Computed values

Q: What does LDA give for orthorhombic ORb (#64) (remark: doubtful: it includes the strain energy of another functional's geometry)?
A: The formation energy is -1.3 eV/atom.
Experiment gives Rb2O2 (Immm) a formation enthalpy of -472 kJ/mol (298 K).

Q: What does RS-DDH give for trigonal GaNaS$_2$ (#164)?
A: The calculated band gap is 2.7 eV.

Q: What does DD-r²SCANH give for cubic AlAsBa$_2$O$_6$ (#225)?
A: The calculated smallest direct gap is 3.060 eV.

Q: What does SG4 give for MnGaSi (I4/mmm) (-2% biaxial strain in the (001) plane)?
A: The density of states within about 0.2 eV of the Fermi level is 0.723 states/eV per atom, the energy relative to the unstrained cell is 10.52 meV/atom and the mean in-plane stress, positive in tension is -6.618 GPa.

Task: estimate the SCAN result for triclinic Cr$_4$In (#2).
Answer: calculated band gap 0.0 eV

Q: What does PBEsol give for CuGa2AsSeS (C2221)?
A: The transverse speed of sound in a polycrystal is 2.627 km/s and the elastic Debye temperature is 317.5 K.

Task: estimate the r2SCAN result for tetragonal As$_4$BeGe$_2$Zn (#121).
Answer: density 5.120 g/cm³, mean distance to the nearest neighbour 2.321 Å, lattice constant a 5.537 Å, lattice constant c 10.99 Å and mean distance from the Ge site to its 4 nearest neighbours 2.453 Å

Q: What does PBEsol give for hexagonal Ga2S3 (P61) (+2% biaxial strain in the (0001) plane)?
A: The energy relative to the unstrained cell is 3.283 meV/atom and the mean in-plane stress, positive in tension is 1.153 GPa.

Q: What does MACE-MPA-0 (machine-learned potential) give for tetragonal CuTiZr (#129)?
A: The formation energy is -0.1 eV/atom.

Q: What does HSE06 give for AlGaTe3 (Cc) (-1% biaxial strain in the (100) plane) (remark: without LO-TO splitting)?
A: The highest zone-center phonon frequency is 345 cm-1.

Task: estimate the SCAN+rVV10 result for monoclinic PdS$_4$Se$_2$Ta$_2$ (#12).
Answer: formation energy -0.9 eV/atom

Q: What does r²SCAN+D3(BJ) give for SbS (P-3m1) (remark: without LO-TO splitting)?
A: The highest zone-center phonon frequency is 279 cm-1.

Task: estimate the v2-sregTM result for ReNb₂ZrS₈ (P3m1) (ε_biax = -0.8% in the (0001) plane).
Answer: net magnetic moment 0.1 μB/atom

Q: What does r2SCAN give for rhombohedral Al$_4$CoRu$_2$ (#166) (ε = +2% along [11$\bar{2}$0], all other strain components zero) (remark: without LO-TO splitting)?
A: The highest zone-center phonon frequency is 346 cm-1.

Q: What does r²SCAN+D3(BJ) give for rhombohedral GaS (gallium(II) sulfide) (#166) ([11$\bar{2}$0]–[0001] shear strain: +0.75%) (remark: without LO-TO splitting)?
A: The highest zone-center phonon frequency is 367 cm-1.
Experiment gives GaS (3R rhombohedral R-3m) a highest zone-centre phonon of 362 cm⁻¹ (film, Raman).

Q: What does LDA give for rhombohedral O$_2$Pt$_3$S$_4$ (#146) (remark: doubtful: it relaxed to a cell whose proportions differ from the given one's by over 8%)?
A: The highest zone-centre vibration of the computed cell is 437.0 cm⁻¹.

Q: What does r2SCAN give for tetragonal Ni$_2$B (dinickel boride) (#140) (under biaxial strain of +2% in the (001) plane)?
A: The strain normal to the (001) plane is -1.792 %.

Q: What does HSE06 give for wurtzite GaN (P63mc) (+4.5% shear strain between [1-100] and [11-20]) (remark: without LO-TO splitting)?
A: The highest zone-center phonon frequency is 708 cm-1.
When unstrained GaN (P63mc) is measured, the highest zone-centre phonon is 692 cm⁻¹ (300 K, inelastic x-ray scattering).

Q: What does LDA give for monoclinic CaMg$_5$Se$_6$ (#12) (at 4 GPa)?
A: The calculated smallest direct gap is 2.500 eV.

Q: What does PET-MAD-S 1.6 (machine-learned potential) give for tetragonal HfIr$_2$Zn (#123)?
A: The elastic constant C44 is 97.88 GPa, the Poisson's ratio (Hill average) is 0.332, the longitudinal speed of sound in a polycrystal is 4.392 km/s, the transverse speed of sound in a polycrystal is 2.205 km/s and the elastic Debye temperature is 296.8 K.

Q: What does r²SCAN+D3(BJ) give for monoclinic CdGaInSe$_2$Te$_2$ (#5)?
A: The static dielectric constant is 11.

Task: estimate the HSE06 result for trigonal MgMoTeO$_6$ (magnesium telluromolybdate) (#149).
Answer: calculated smallest direct gap 1.973 eV and hole mass (harmonic mean over directions) 1.317 m_e

Task: estimate the ωB97X result for trigonal NaPSn (#156).
Answer: calculated smallest direct gap 6.315 eV

Q: What does r2SCAN give for monoclinic Au$_2$Ga$_2$SSe$_3$ (#5)?
A: The volume is 24 Å³/atom.